1. C15H7Cl2N4O2 (P21/c), at 0.5 GPa: r2SCAN+D3(BJ) cell length a 6.560 Å, lattice constant b 10.01 Å, lattice parameter c 20.59 Å, mass per unit volume 1.744 g cm⁻³, mean nearest-neighbor separation 1.217 Å, smallest first-neighbour distance of oxygen 1.233 Å; vs measured: C15H7Cl2N4O2 (P21/c): a = 6.872 Å (single crystal, 293 K, single-crystal X-ray diffraction, on the paper's own axes)
2. Cu1 Ge2 Mn1 Sr1 (I-4m2), uniaxial [001] strain of +1%: DFT (PBEsol) volume 19 A^3/atom
3. Bi1 N1 Te2 U2 (P-4m2): DFT (r2SCAN) DOS near EF (about ±0.2 eV) 0.826 states/eV per atom, spin polarisation of the electronic states near the Fermi level 73.91 %, largest local magnetic moment (spin contribution) 2.619 Bohr magnetons
4. C21H12OSe2 (P2/c): PBEsol+D3 (remark: doubtful) electron effective mass m* 3.00 m_0
5. Ge1 Si1 Ti1 (Fdd2), uniaxial [100] strain of +1%: DFT (r2SCAN) (remark: doubtful) strain energy 0.926 meV per atom
6. C8H6N2O2Te4 (P-1), (010) in-plane biaxial strain of +3%, no out-of-plane cell relaxation: HSEsol calculated min. direct gap 0.483 eV
7. Ag2 Mo2 O7 (P-1): DFT (r2SCAN) calculated min. direct gap 1.800 eV; vs measured: smallest direct gap = 2.71 eV (diffuse reflectance)
8. Sn3S2Se2Te2 (P3m1), P3m1 order with 33% unlike pairs: HSE06+D3(BJ) calculated energy gap 0.0 eV